First-principles data

| crystal | space group | system | experiment | theory | remark | result |
|---|---|---|---|---|---|---|
| Ti$_3$BC$_3$ | P4/mmm | - | - | HISS | - | frequency of the lowest Γ-point optical mode (negative values denote imaginary frequencies) 216.4 cm⁻¹ |
| Ga$_2$In$_3$P$_4$As | Imm2 | -1.5% (001) biaxial strain | - | DFT (r2SCAN) | - | frequency of the lowest Γ-point optical mode (negative values denote imaginary frequencies) 51.37 cm⁻¹ |
| AlN | P4$_2$/mnm | at a pressure of 6 GPa | AlN (F-43m): highest zone-centre phonon 646 cm⁻¹ (film, infrared spectroscopic ellipsometry) | DFT-PBEsol | without LO-TO splitting | highest-frequency Γ mode without LO–TO splitting 830 cm⁻¹ |
| AlTlZnS$_4$ | I$\bar{4}$ | - | - | DFT (r2SCAN) | without LO-TO splitting | highest-frequency Γ mode without LO–TO splitting 434 cm⁻¹ |